{"formula": "SnSi₂Ge₃", "sg": "I4̄m2, #119", "xc": "DFT-PBEsol", "heat of formation [eV/atom]": 0.1}
{"formula": "YMn₆Sn₆", "sg": "P6/mmm, #191", "case": "+2.4% axial strain along [0001] at fixed cross-section", "xc": "DFT-PBE", "net magnetic moment μ [Bohr magnetons per atom]": 1.0}
{"formula": "MgCdSn2P4", "sg": "I-4", "case": "+1% biaxial strain in the (001) plane", "xc": "DFT-PBEsol", "relative change in the (001) interplanar spacing [%]": -1.225}
{"formula": "AgCuIn", "sg": "P3m1, #156", "xc": "optB88-vdW", "near-Fermi-level density of states (DOS, window half-width ≈ 0.2 eV) [states/eV per atom]": 0.278, "Fermi velocity averaged over the Fermi surface [10⁵ m/s]": 10.73}
{"formula": "fluorite-type LaH2", "sg": "Fm-3m", "xc": "DFT (r2SCAN)", "frequency of the lowest Γ-point optical mode (negative values denote imaginary frequencies) [cm-1]": 803.7}
{"formula": "BaNiGe", "sg": "Pnma", "observed": "a = 5.969, b = 4.195, c = 11.993 Å (293 K, diffraction, on the paper's own axes)", "xc": "DFT-PBE", "length of lattice vector a [Å]": 5.990, "b-axis length [Å]": 4.225, "lattice parameter c [Å]": 12.02}
{"formula": "GeSSe", "case": "isolated sheet", "xc": "DFT (r2SCAN)", "remark": "doubtful", "electron affinity (EA) [eV]": 5.9}
{"formula": "Zr₂Ge₂PCl", "sg": "P4mm, #99", "xc": "DFT-PBE", "average volume per atom [Å³ per atom]": 18}